Calculated properties

Q: What does MN12-SX give for Be3Hg3SeTe5 (P3m1) (+2% uniaxial strain along [0001])?
A: The calculated smallest direct gap is 0.221 eV.

Task: estimate the HSE06 result for Ca3LuNP2 (Immm).
Answer: calculated smallest direct gap 1.470 eV

As measured, BN (hexagonal (h-BN), P63/mmc) has a smallest direct gap of 6.4 eV (film, 300 K, photocurrent spectroscopy).
Q: What does GW (G0W0@PBEsol) give for h-boron nitride (-1.5% isotropic strain within the (0001) plane)?
A: The calculated smallest direct gap is 5.288 eV.

Q: What does vdW-DF3-opt1 give for LaOH (F-43m, no. 216)?
A: The calculated smallest direct gap is 3.634 eV.

Task: estimate the HSE06 result for PbZn3SSe3 (Pmm2).
Answer: calculated smallest direct gap 2.260 eV and hole mass (harmonic mean over directions) 0.641 m_e

Task: estimate the HSE06 result for Sn₃O₄ (tritin tetroxide) (Pbam, no. 55).
Answer: calculated smallest direct gap 1.718 eV

Task: estimate the GFN1-xTB (tight binding) result for GeSi₅ (C222, no. 21) (+3% isotropic strain within the (001) plane).
Answer: calculated smallest direct gap 0.243 eV

Task: estimate the PBE0 result for NbSCl₂ (C2, no. 5).
Answer: calculated smallest direct gap 2.551 eV

Q: What does r2SCAN+rVV10 give for Pb₄Sr₂O₄BrCl₃ (P1, no. 1) ((001) plane strained biaxially by -3%, remaining dimensions unchanged)?
A: The calculated smallest direct gap is 2.689 eV.

Task: estimate the HSE06+D3(BJ) result for C16H6S6 (C2/c) (at 0.5 GPa).
Answer: calculated smallest direct gap 2.376 eV and hole mass (harmonic mean over directions) 1.181 m_e

Q: What does optB88-vdW give for Sn₄Si₃Ge (P3m1, no. 156) (remark: doubtful: the gap is so narrow that the bands may be crossed or inverted)?
A: The calculated smallest direct gap is 0.102 eV.

Q: What does HSE06+D3 give for CH3Cl (Cmc21) (at 3 GPa)?
A: The calculated smallest direct gap is 7.512 eV.

Task: estimate the HSE06 result for C₁₄H₁₈Br₂At₂N₂ (P-1, no. 2) (at 1.5 GPa).
Answer: calculated smallest direct gap 3.448 eV

Task: estimate the HISS result for CO2 (Pbcn) (at 1 GPa).
Answer: calculated smallest direct gap 9.419 eV

As measured, unstrained CuGaTe2 (chalcopyrite, I-42d) has a band gap of 1.24 eV.
Task: estimate the LDA result for chalcopyrite copper gallium telluride (I-42d, no. 122) ([110] axis strained uniaxially by +0.5%).
Answer: calculated smallest direct gap 0.191 eV

Q: What does GFN1-xTB (tight binding) give for W₄S₃Se₅ (Pm, no. 6) (-0.8% isotropic strain within the (001) plane) (remark: doubtful: it relaxed to a cell whose proportions differ from the given one's by over 8%)?
A: The calculated smallest direct gap is 1.532 eV.

Experiment gives unstrained Bi2Se3 (tetradymite type, R-3m) a band gap of 0.28 eV.
Task: estimate the LDA result for rhombohedral bismuth(III) selenide (R-3m, no. 166) (+1% [11-20] uniaxial strain, lateral dimensions fixed).
Answer: calculated smallest direct gap 0.349 eV

Task: estimate the DD-r2SCANH result for CS₂ (carbon disulphide) (Cmce, no. 64).
Answer: calculated smallest direct gap 5.780 eV and median energy of the optical transitions 7.109 eV

Task: estimate the HSE06+D3(BJ) result for GaInSeTe (P-6m2, no. 187).
Answer: calculated smallest direct gap 0.627 eV and hole mass (harmonic mean over directions) 0.261 m_e

Task: estimate the HSE06 result for Mg₄CaBaSb₄ (Cmmm, no. 65) (cell parameters taken from BaCaMg₄Bi₄).
Answer: calculated smallest direct gap 0.926 eV

Q: What does HSE06 give for Pb3ZnTe4 (P-43m)?
A: The calculated smallest direct gap is 1.335 eV and the median energy of the optical transitions is 4.081 eV.

Task: estimate the HSE06 result for Au2InAsSe4 (I-4).
Answer: calculated smallest direct gap 1.315 eV

Task: estimate the HSE12 result for SnCs₂Cl₂At₂ (I4/mmm, no. 139) (at 1 GPa).
Answer: calculated smallest direct gap 2.139 eV and hole mass (harmonic mean over directions) 0.280 m_e

Task: estimate the r²SCAN result for CaSr₂B₆O₁₂ (R-3, no. 148) (cell parameters taken from Ba₂CaB₆O₁₂).
Answer: calculated smallest direct gap 5.840 eV